Simulation summary

| Crystal | Space group | Case | Functional | Remark | Result | expt. |
|---|---|---|---|---|---|---|
| TaSnSe4 | P2/m | - | r2SCAN | - | N(E) within ~0.4 eV of E<sub>F</sub> 0.330 states/eV per atom | - |
| PtCu4 | I4/m | - | r2SCAN | - | N(E) within ~0.4 eV of E<sub>F</sub> 0.342 states/eV per atom | - |
| AlN<sub>6</sub>Y<sub>5</sub> | Cmmm | on the lattice of Sc5AlN6 | LDA | - | N(E) within ~0.4 eV of E<sub>F</sub> 0.103 states/eV per atom | - |
| BaCu<sub>2</sub> | Cmmm | - | r²SCAN+rVV10+SOC | - | N(E) within ~0.4 eV of E<sub>F</sub> 0.437 states/eV per atom | - |
| Mo<sub>2</sub>RhTa<sub>3</sub> | P4/mmm | - | LDA | - | N(E) within ~0.4 eV of E<sub>F</sub> 0.670 states/eV per atom | - |
| Co<sub>3</sub>MoN<sub>4</sub> | Pmn2<sub>1</sub> | - | HISS | doubtful: it relaxed to a cell whose proportions differ from the given one's by over 8% | N(E) within ~0.4 eV of E<sub>F</sub> 0.232 states/eV per atom | - |
| AlB2-type manganese diboride | - | +3.38% shear strain between [0001] and [11-20] | PBEsol+SOC | - | N(E) within ~0.4 eV of E<sub>F</sub> 0.270 states/eV per atom; highest spin magnetic moment among all atomic sites 2.375 μ_B; maximum on-site orbital magnetic moment (absolute value) 0.003 μ_B | unstrained MnB2 (P6/mmm): ordered moment 2.6 μB (for Mn, by neutron diffraction) |
| Pd<sub>5</sub>Zn | C2/m | - | HISS | - | N(E) within ~0.4 eV of E<sub>F</sub> 0.694 states/eV per atom | - |
| Nb3Fe2Pd | P4/mmm | - | PBEsol | - | N(E) within ~0.4 eV of E<sub>F</sub> 0.982 states/eV per atom; spin polarization around the Fermi energy 6.12 %; max. Γ phonon freq. (computed cell) 305.3 1/cm; highest spin magnetic moment among all atomic sites 0.194 μ_B | - |
| Ti6ReMoNi4 | I4/mmm | - | optB88-vdW | - | N(E) within ~0.4 eV of E<sub>F</sub> 1.073 states/eV per atom | - |
| Nb<sub>2</sub>S<sub>8</sub>SnTi | P-1 | - | MN15-L | - | N(E) within ~0.4 eV of E<sub>F</sub> 0.422 states/eV per atom | - |
| Sc6Se5S | P-62m | - | HSE06 | - | N(E) within ~0.4 eV of E<sub>F</sub> 0.448 states/eV per atom; max. Γ phonon freq. (computed cell) 285.5 1/cm; mixing energy relative to ScS and ScSe in the P63/mmc structure 4.193 meV per atom | - |
| SSeZr<sub>2</sub> | Imma | - | GFN1-xTB (tight binding) | doubtful: it relaxed to a cell whose proportions differ from the given one's by over 8% | N(E) within ~0.4 eV of E<sub>F</sub> 3.596 states/eV per atom; max. Γ phonon freq. (computed cell) 196.4 1/cm | - |
| AuZr | P4/nmm | - | r2SCAN | - | N(E) within ~0.4 eV of E<sub>F</sub> 0.504 states/eV per atom | - |
| C<sub>2</sub>N<sub>4</sub>Ti<sub>3</sub>V<sub>3</sub> | P3m1 | - | PBEsol | - | N(E) within ~0.4 eV of E<sub>F</sub> 0.469 states/eV per atom; Voigt–Reuss–Hill shear modulus 203.9 GPa; VRH Young's modulus 502.0 GPa; elastic constant C<sub>11</sub> 577.0 GPa; elastic constant C<sub>12</sub> 180.0 GPa; elastic constant C<sub>13</sub> 179.8 GPa | - |
| 3R-niobium(IV) selenide | - | - | vdW-DF2 | - | N(E) within ~0.4 eV of E<sub>F</sub> 0.795 states/eV per atom | - |